Computed values

* Ba3TaTi2O9 (No. 164): DFT-HSE06 electronic DOS in a window of about ±0.4 eV centered on the Fermi energy 0.187 states/eV per atom
* In6AlP3As4 (No. 160), at a pressure of 2 GPa: DFT-PBEsol electronic DOS in a window of about ±0.4 eV centered on the Fermi energy 0.425 states/eV per atom
* Fe2CoNi9 (No. 123): DFT (LDA) electronic DOS in a window of about ±0.4 eV centered on the Fermi energy 1.110 states/eV per atom, degree of spin polarisation around EF -61.70 %, largest single-site spin moment (m_max) 2.646 μB
* Ta4V6GeSi (No. 164), under biaxial strain of +2% in the (0001) plane, other dimensions fixed: SCAN electronic DOS in a window of about ±0.4 eV centered on the Fermi energy 1.093 states/eV per atom
* MgSc3Ru6Ni2 (No. 160): DFT-PBEsol electronic DOS in a window of about ±0.4 eV centered on the Fermi energy 0.848 states/eV per atom
* VPt2Al4 (R-3m), +1% uniaxial strain along [1-100]: DFT-PBEsol (remark: not the ground state) electronic DOS in a window of about ±0.4 eV centered on the Fermi energy 0.501 states/eV per atom, total energy per atom referenced to zero strain 1.057 meV per atom, stress along the uniaxial loading direction (positive for tension) 2.196 GPa
* Pd6MnNiS8 (No. 10), uniaxial [100] strain of +1%: optB88-vdW electronic DOS in a window of about ±0.4 eV centered on the Fermi energy 0.304 states/eV per atom, degree of spin polarisation around EF -25.37 %, largest single-site spin moment (m_max) 3.838 μB
* Pd20AgAu3 (No. 139), uniaxial [110] strain of +2.4%: HSEsol electronic DOS in a window of about ±0.4 eV centered on the Fermi energy 0.995 states/eV per atom
* iron distannide (No. 70): BLYP electronic DOS in a window of about ±0.4 eV centered on the Fermi energy 0.699 states/eV per atom, degree of spin polarisation around EF -23.21 %, largest single-site spin moment (m_max) 2.053 μB [experiment: FeSn2 (I4/mcm): ordered moment = 1.7 μB (for Fe, at 5 K)]
* NiIn5 (No. 140), under biaxial strain of +1.5% in the (001) plane, other dimensions fixed: DFT-PBEsol electronic DOS in a window of about ±0.4 eV centered on the Fermi energy 0.364 states/eV per atom, total energy per atom referenced to zero strain 3.429 meV per atom, average in-plane stress (σxx + σyy)/2 (tensile > 0) 1.735 GPa
* Hf4S4Se3Te (No. 156): DFT (LDA) electronic DOS in a window of about ±0.4 eV centered on the Fermi energy 0.193 states/eV per atom
* PtSiGe (No. 74): DFT-r2SCAN electronic DOS in a window of about ±0.4 eV centered on the Fermi energy 0.290 states/eV per atom, energy relative to the P4/nmm ordering 17.85 meV per atom
* Ni4AgSe8 (No. 216), uniaxial [111] strain of +2.4%: DFT-r2SCAN electronic DOS in a window of about ±0.4 eV centered on the Fermi energy 0.555 states/eV per atom, total energy per atom referenced to zero strain 2.292 meV per atom, stress along the uniaxial loading direction (positive for tension) 1.595 GPa
* chromium titanium aluminum carbide (No. 194), at a pressure of 10 GPa: DFT-PBEsol electronic DOS in a window of about ±0.4 eV centered on the Fermi energy 0.686 states/eV per atom, degree of spin polarisation around EF 3.33 %, largest single-site spin moment (m_max) 0.179 μB
* Y2Ni6AlTl3 (C2/m): MS0 electronic DOS in a window of about ±0.4 eV centered on the Fermi energy 0.820 states/eV per atom
* C20H20F6O4PS12 (P-1), at 0.5 GPa: rVV10 electronic DOS in a window of about ±0.4 eV centered on the Fermi energy 0.066 states/eV per atom
* Ti2NbCu12 (No. 87), at a pressure of 15 GPa: v2-sregTM electronic DOS in a window of about ±0.4 eV centered on the Fermi energy 0.523 states/eV per atom
* Cu3Au-type PtNi3, ISPIN = 1: BLYP+SOC electronic DOS in a window of about ±0.4 eV centered on the Fermi energy 1.942 states/eV per atom
* Fe2GaC (P-6m2): DFT-r2SCAN electronic DOS in a window of about ±0.4 eV centered on the Fermi energy 0.468 states/eV per atom, largest single-site spin moment (m_max) 1.611 μB
* Hf2V7C6 (No. 1): DFT-r2SCAN electronic DOS in a window of about ±0.4 eV centered on the Fermi energy 0.412 states/eV per atom
* Ir2CoPdSi2 (No. 156), -2% isotropic strain within the (0001) plane: optB88-vdW electronic DOS in a window of about ±0.4 eV centered on the Fermi energy 0.656 states/eV per atom, degree of spin polarisation around EF -26.88 %, largest single-site spin moment (m_max) 1.135 μB
* CrHfCN (Imma): DFT-r2SCAN electronic DOS in a window of about ±0.4 eV centered on the Fermi energy 0.185 states/eV per atom, degree of spin polarisation around EF 41.82 %, largest single-site spin moment (m_max) 2.514 μB, energy relative to the I-4m2 ordering -10.62 meV per atom
* Y3Sc2SiTe5 (No. 12), under biaxial strain of +1.6% in the (010) plane, other dimensions fixed: DFT (LDA) electronic DOS in a window of about ±0.4 eV centered on the Fermi energy 0.335 states/eV per atom
* BaEu2Cu6Al3 (No. 12), +3.6% isotropic strain within the (010) plane: DFT-HSE06 electronic DOS in a window of about ±0.4 eV centered on the Fermi energy 0.415 states/eV per atom, degree of spin polarisation around EF -2.42 %, largest single-site spin moment (m_max) 6.987 μB
* HfZr3STe7 (No. 156), at a pressure of 4.5 GPa: HSE06+D3(BJ) electronic DOS in a window of about ±0.4 eV centered on the Fermi energy 0.214 states/eV per atom
* Hf4S6SeTe (P3m1): LAK electronic DOS in a window of about ±0.4 eV centered on the Fermi energy 0.192 states/eV per atom
* K7CuO4 (No. 44): vdW-DF3-opt2 electronic DOS in a window of about ±0.4 eV centered on the Fermi energy 0.401 states/eV per atom
* ordered Zr0.25Ti0.75Se2 (No. 166): rVV10 electronic DOS in a window of about ±0.4 eV centered on the Fermi energy 0.311 states/eV per atom, Hill shear modulus 13.67 GPa, Hill Young's modulus EH 36.23 GPa, single-crystal elastic constant C11 99.16 GPa, single-crystal elastic constant C12 24.67 GPa, single-crystal elastic constant C13 13.72 GPa
* silver(II) hexafluoroantimonate (No. 2): rVV10 electronic DOS in a window of about ±0.4 eV centered on the Fermi energy 0.263 states/eV per atom, Hill shear modulus 8.54 GPa, Hill Young's modulus EH 22.47 GPa, Poisson's ratio (Voigt–Reuss–Hill average) 0.315
* Fe2Au3Ge (P63/mmc): DFT-PBEsol electronic DOS in a window of about ±0.4 eV centered on the Fermi energy 0.760 states/eV per atom, degree of spin polarisation around EF -58.10 %, largest single-site spin moment (m_max) 2.961 μB
* ZrPtSb (No. 62): DFT (LDA) electronic DOS in a window of about ±0.4 eV centered on the Fermi energy 0.582 states/eV per atom
* gallium antimonide (No. 205): DFT-r2SCAN electronic DOS in a window of about ±0.4 eV centered on the Fermi energy 0.135 states/eV per atom